[AM05] Zr4AuSnC2 (P-6m2, #187), neutral C self-interstitial, supercell size: 32 atoms: electronic density of states near the Fermi level (within about 0.4 eV) = 0.455 states/eV per atom
[vdW-DF-C09] Ca3Pd2 (R-3, #148), substitutional Hf on the Ca site (14-fold site), 1 out of 18: electronic density of states near the Fermi level (within about 0.4 eV) = 0.447 states/eV per atom
[GGA-PBEsol] MgCd5Se4Te2 (P3m1), Bi substituting for Se (site 3 of 4), 1 in 12: substitution energy = 2.4 eV
[HSE06] Ni2CuSn (P4/mmm, #123), neutral Cu antisite on the Sn site, supercell size: 32 atoms: electronic density of states near the Fermi level (within about 0.4 eV) = 0.306 states/eV per atom
[BEEF-vdW] SnPtS2Te2 (Imm2), Sb substituting for Te (next to 2 Pt and 1 Sn), 1 in 8: electronic density of states near the Fermi level (within about 0.4 eV) = 0.260 states/eV per atom
[r2SCAN+rVV10] rhombohedral Y2Fe17N3 (R-3m, #166): electronic density of states near the Fermi level (within about 0.4 eV) = 0.466 states/eV per atom, near-EF spin polarization = -18.18 %, maximum local spin moment = 3.024 μ_B
[r²SCAN] YAB (YAl3B4O12) (R32, #155), substitutional In on the Al site, 1 out of 6: theoretical widest DOS gap near the Fermi level EF = 5.835 eV, theoretical electronic gap between occupied and empty levels = 5.835 eV [experiment: undoped YAl3B4O12 (R32): optical gap 7.29 eV (vacuum-ultraviolet transmission cutoff)]
[r²SCAN] Zr2FePtSb2 (I-42d, #122), neutral Fe antisite on the Pt site, supercell size: 24 atoms (remark: doubtful): average outward displacement of the defect's nearest neighbors = -0.102 Å, maximum host-atom displacement = 0.123 Å
[HSE06] (001)-oriented CaRhP surface (P2_13, #198), 12.3 Å slab (remark: doubtful: it includes the strain energy of another functional's geometry): specific surface energy = 1.4 J m-2
[r²SCAN] (101)-oriented TiVZn4 surface (P4/mmm, #123), 10.6 Å slab: mean nearest-neighbour (NN) spacing = 2.601 Å, slab thickness between the outermost nuclei = 9.819 Å, minimum distance between any two atoms = 2.445 Å
[GGA-PBEsol] TaRuCu (I4mm, #107), substitutional Mn on the Ru site, 1 out of 9: substitution energy = 0.6 eV
[GGA-PBEsol] ZrTi3Zn8 (P3m1), neutral Ti vacancy (next to 1 Ti, 12 Zn and 3 Zr), 36-atom cell, from the pure elements: energy of formation = 2.0 eV
[r²SCAN] CaLa2CoBi (P4/mmm), neutral Bi interstitial, 30-atom cell: electronic density of states near the Fermi level (within about 0.4 eV) = 0.574 states/eV per atom
[r²SCAN] titanium(IV) selenide (TiSe2) (R-3m, #166), ultrathin sheet, 3-layer stack: electronic density of states near the Fermi level (within about 0.2 eV) = 0.227 states/eV per atom
[GGA-PBEsol] Y3Pt2AuZn3 (P-62m), (10-10) surface, 6.3 Å film: electronic density of states near the Fermi level (within about 0.2 eV) = 0.629 states/eV per atom
[r2SCAN+D3(BJ)-ATM] BaAu3In3 (Pmmn, #59): E_form = -0.6 eV/atom
[WC] Zn2GeTe4 (I-42m), (101) surface, 10.6 Å film: conduction band minimum below the vacuum level = 4.0 eV
[HSE06] La5ZnPb3 (P6_3/mcm, #193): volume = 32 Å³/atom
[r2SCAN+rVV10] Hf4C2SiGe (P-6m2, #187), neutral Hf monovacancy (site 2 of 2), 32-atom supercell, elemental reference states (remark: doubtful: it includes the strain energy of another functional's geometry): energy of formation = 4.7 eV
[r2SCAN+rVV10] (100)-oriented CoCrAs2 surface (Pmn2_1, #31), 3.5 Å slab (remark: doubtful: it includes the strain energy of another functional's geometry): specific surface energy = 1.1 J m-2
[GGA-PBEsol] CoRuCu10 (Cm, #8): magnetization M = 0.2 μ_B/atom
[SOGGA] CuGeNO (Pmc21), (010) surface, 20.2 Å film: conduction band minimum below the vacuum level = 4.8 eV
[r²SCAN] SrCu4As2 (P4_2/mnm, #136), neutral Cu monovacancy, supercell size: 28 atoms: electronic density of states near the Fermi level (within about 0.4 eV) = 0.236 states/eV per atom
[SevenNet-0 (machine-learned potential)] AgCu4F8 (C2/m, #12), neutral F monovacancy (site 1 of 3), 26-atom supercell, elemental reference states: energy of formation = 2.7 eV